{"compound": "BeCdSe2", "space_group": "Pna2_1", "method": "HSE06", "computed band gap [eV]": 2.86}
{"compound": "Ba3(BO3)As", "space_group": "P63/mmc", "method": "DD-RSH-CAM with spin-orbit coupling", "computed band gap [eV]": 2.82}
{"compound": "Ge8Te7Se", "space_group": "R3m", "method": "G0W0 with spin-orbit coupling", "computed band gap [eV]": 0.54}
{"compound": "Bi2Ba3Se6", "space_group": "C2/m", "method": "HSE06", "computed band gap [eV]": 1.26}
{"compound": "Na2Hf3Te6", "space_group": "C2/m", "method": "r2SCAN+rVV10", "computed band gap [eV]": 0.00}
{"compound": "AlSr3Sb3", "space_group": "Cmce", "method": "HSE06", "computed band gap [eV]": 1.05, "experiment": "band gap 0.7 eV"}
{"compound": "indium monotelluride", "space_group": "P6_3/mmc", "method": "HSE06", "computed band gap [eV]": 1.01, "experiment": "InTe (P63/mmc): band gap 2.1 eV (film, 1 layer, scanning tunnelling spectroscopy)"}
{"compound": "orthorhombic bismuth metasilicate", "space_group": "Cmc2_1", "method": "G0W0 with spin-orbit coupling", "computed band gap [eV]": 4.19}
{"compound": "W2Ag3Na3O6F6", "space_group": "R-3", "method": "r2SCAN+rVV10", "computed band gap [eV]": 2.71}
{"compound": "Sn2Sr5N6", "space_group": "C2/c", "method": "HSE06", "computed band gap [eV]": 2.14}
{"compound": "SnHgCu2Te4", "space_group": "I-42m", "method": "HSE06+D3", "computed band gap [eV]": 0.53}
{"compound": "K2ZnBr4", "space_group": "P21/m", "method": "an optimally tuned hybrid with spin-orbit coupling", "computed band gap [eV]": 6.94}